fluorite NpO2: theory against experiment

Lattice thermal conductivity at 300 K. Calculations give 8.8 W/(m K) with Slack's formula on r²SCAN's elastic constants. In the lab it is 6.2 W/(m K) (thermal conductivity, 298 K).

Volume. Calculations give 13.04 Å³/atom with MACE-MPA-0 (machine-learned potential), 13.37 Å³/atom with r²SCAN-L, 12.59 Å³/atom with PBEsol, 13.34 Å³/atom with r2SCAN, 13.13 Å³/atom with PET-OMat-S (machine-learned potential), 13.41 Å³/atom with r²SCAN+U, 12.91 Å³/atom with HSEsol, 13.99 Å³/atom with rVV10+U and 13.2 Å³/atom with HSE06. In the lab it is 13.37 Å³/atom (diffraction).

Bulk modulus. Calculations give 221.1 GPa with PBEsol, 177.2 GPa with PET-OMat-S (machine-learned potential) and 212 GPa with r2SCAN. In the lab it is 200 GPa (fluorite, high-pressure X-ray diffraction).